## MgScRh4 [F-43m]
DFT-PBEsol results
B0: 183 GPa

## orthorhombic W₂VSi₂Ge [Cmmm, No. 65]
r²SCAN+D3(BJ) results
electronic DOS in a window of about ±0.2 eV centered on the Fermi energy: 0.622 states/eV per atom

## tetragonal Y₂IrNiB₂N₂ [P4̄m2, No. 115]
HLE17 results
electronic DOS in a window of about ±0.2 eV centered on the Fermi energy: 0.324 states/eV per atom

## Y2H2ClI3 [P3m1]
HSE06+D3 results
lattice constant a: 3.918 angstrom
length of lattice vector c: 15.19 angstrom
volumetric mass density: 4.902 g/cc
mean nearest-neighbour distance: 2.640 angstrom

## tetragonal AgGa₄AlSe₈ [P4̄2m, No. 111]
DFT-PBEsol results
elastic Debye temperature θD: 225.3 K

## orthorhombic ordered Cs₀.₅Rb₀.₅LiHgTe₂ [Cmm2, No. 35]
DFT (r2SCAN) results
directionally averaged hole effective mass (harmonic mean): 1.338 m_0
highest Γ-point phonon frequency of the simulation cell: 311.9 cm^-1
energy relative to the composition-weighted average of CsLiHgTe₂ and RbLiHgTe₂ in their Cmme forms: 1.601 meV atom⁻¹

## TiHfSSe3 [P3m1], at 0.5 GPa
HSE12 results
remark: doubtful
calculated lowest direct band-gap energy E_dir: 1.000 eV

## tetragonal BaSe₃ [P4̄2₁m, No. 113]
DFT (r2SCAN) results
lattice constant a: 7.357 angstrom
length of lattice vector c: 4.282 angstrom
volumetric mass density: 5.362 g/cc
mean nearest-neighbour distance: 2.630 angstrom
minimum nearest-neighbour distance for Ba: 3.377 angstrom
observed: a = 7.28, c = 4.25 Å (BaS3 type, X-ray powder diffraction), density = 5.52 g/cm³ (BaS3 type, X-ray powder diffraction)

## tetragonal ordered PbSn₀.₅Ge₀.₅P₂ [I4̄, No. 82]
PET-MAD-S 1.6 (machine-learned potential) results
remark: without LO-TO splitting
highest optical phonon frequency at Γ: 345 cm^-1

## rhombohedral Ga₇AsSb₆ [R3m, No. 160]
DFT (r2SCAN) results
remark: metallic, and in good metals electrons carry most of the heat; the lattice part leaves out scattering by electrons, so may be too high
lowest zone-centre optic mode frequency (negative when imaginary): 28.49 cm^-1
average lattice thermal conductivity at room temperature: 22.07 W/(m K)
lattice thermal conductivity κ⊥ (normal to c) at room temperature: 23.14 W/(m K)
c-axis κ_lat at room temperature: 19.94 W/(m K)
mean κ_lat of the monoisotopic crystal at room temperature: 22.50 W/(m K)

## tetragonal AgInSn [I4mm, No. 107]
hybrid DFT (HSE06) results
B0: 55 GPa

## monoclinic Ga₂ScAsS₃ [Cm, No. 8]
DFT-PBEsol results
average volume per atom: 24.1 Å^3/atom

## ScPdGa [P-6m2]
DFT-PBEsol results
lowest zone-centre optic mode frequency (negative when imaginary): 100.9 cm^-1
phonon-limited basal-plane resistivity at room temperature: 58.07 μΩ cm
300 K lattice-scattering resistivity along c: 40.41 μΩ cm
total EPC strength λ: 0.796
electron mean free path at room temperature: 2.745 nm

## rhombohedral Ti₂Ru₃Sb₂ [R3m, No. 160]
PET-MAD-S 1.6 (machine-learned potential) results
arithmetic mean of the Voigt and Reuss shear moduli: 82.33 GPa
E_VRH: 212.9 GPa
elastic constant C11: 291.2 GPa
elastic constant C12: 116.5 GPa
elastic constant C13: 113.9 GPa
elastic constant C33: 269.9 GPa

## MoCuPt [I4mm]
DFT-PBEsol results
remark: doubtful
Drude ħω_p (c-axis component): 4.231 eV

## monoclinic RbKTe₅ [Cm, No. 8]
PET-OMat-S (machine-learned potential) results
remark: without LO-TO splitting
highest optical phonon frequency at Γ: 162 cm^-1

## orthorhombic CuBSSe [I2₁2₁2₁, No. 24]
PBEsol+D3(BJ) results
calculated lowest direct band-gap energy E_dir: 1.705 eV

## tetragonal Ir₂MnGa [P4/mmm, No. 123], same cell size and shape as Ir₂ZnGa
r²SCAN+SOC results
calculated band-gap energy: 0.00 eV

## rhombohedral Tl₆WO₁₂ [R3̄, No. 148]
SCAN+rVV10 results
remark: doubtful: it includes the strain energy of another functional's geometry
formation energy per atom: -1.13 eV atom⁻¹

## hexagonal VCu₂ [P6/mmm, No. 191]
DFT-PBEsol results
elastic constant C13: 78.48 GPa
elastic constant C33: 425.4 GPa
elastic constant C44: 51.12 GPa
unscreened plasma energy averaged over polarisation directions: 3.922 eV
Drude plasma frequency for light polarized in the basal plane: 2.182 eV
Drude ħω_p (c-axis component): 6.052 eV

## tetragonal KLiMgTe₂ [I4̄m2, No. 119]
PET-OMAD-S (machine-learned potential) results
lowest zone-centre optic mode frequency (negative when imaginary): 60.05 cm^-1
average lattice thermal conductivity at room temperature: 0.861 W/(m K)
lattice thermal conductivity κ⊥ (normal to c) at room temperature: 1.061 W/(m K)
c-axis κ_lat at room temperature: 0.460 W/(m K)
mean κ_lat of the monoisotopic crystal at room temperature: 0.891 W/(m K)

## ZnHg4Se2Te3 [I-4m2]
DFT-PBEsol results
average volume per atom: 30.9 Å^3/atom

## 6H-SiC [P6₃mc, No. 186]
DFT (r2SCAN) results
average volume per atom: 10.3 Å^3/atom
observed: volume = 10.36 Å³/atom (6-layer polytype, diffraction)

## orthorhombic SrCu₃S₂O₂ [Amm2, No. 38]
PBEsol+DMFT results
largest screened d-shell local moment in the paramagnetic phase: 0.016 μB
max. instantaneous d moment: 0.451 μB
quasi-particle mass in units of the bare band mass: 1.009

## rhombohedral LaIr [R3̄m, No. 166]
DFT (r2SCAN) results
volumetric mass density: 8.883 g/cc
mean nearest-neighbour distance: 2.821 angstrom
lattice constant a: 4.367 angstrom
length of lattice vector c: 22.48 angstrom
avg. NN distance at the Ir site (3 neighbors): 2.522 angstrom

## tetragonal SiTe₂ [I4̄2d, No. 122], uniaxial strain ε = +1.6% along [001]
hybrid DFT (HSE06) results
calculated band-gap energy: 1.76 eV

## triclinic Sb₃AsNb₄O₁₆ [P1, No. 1]
DFT-PBEsol results
average volume per atom: 13.4 Å^3/atom

## tetragonal ordered CdGe₀.₅Si₀.₅As₂ [I4̄2m, No. 121]
DFT (LDA) results
electronic DOS in a window of about ±0.4 eV centered on the Fermi energy: 0.219 states/eV per atom
highest Γ-point phonon frequency of the simulation cell: 375.2 cm^-1

## tetragonal RbAgMg₂Sb₂ [P4mm, No. 99]
DFT (r2SCAN) results
electronic DOS in a window of about ±0.4 eV centered on the Fermi energy: 0.162 states/eV per atom

## tetragonal LuPtGe₃ [I4mm, No. 107]
PET-OMat-S (machine-learned potential) results
lowest zone-centre optic mode frequency (negative when imaginary): 17.59 cm^-1

## LaHg3Al [I4mm], +0.5% biaxial strain in the (001) plane
DFT (r2SCAN) results
lattice constant a: 4.655 angstrom
length of lattice vector c: 11.19 angstrom
volumetric mass density: 10.51 g/cc
mean nearest-neighbour distance: 2.779 angstrom
shortest La nearest-neighbour distance: 3.491 angstrom
longest La–X distance (X = first-shell neighbor): 3.731 angstrom

## cubic NiIr₃ [Pm3̄m, No. 221]
hybrid DFT (HSE06) results
calculated band-gap energy: 0.00 eV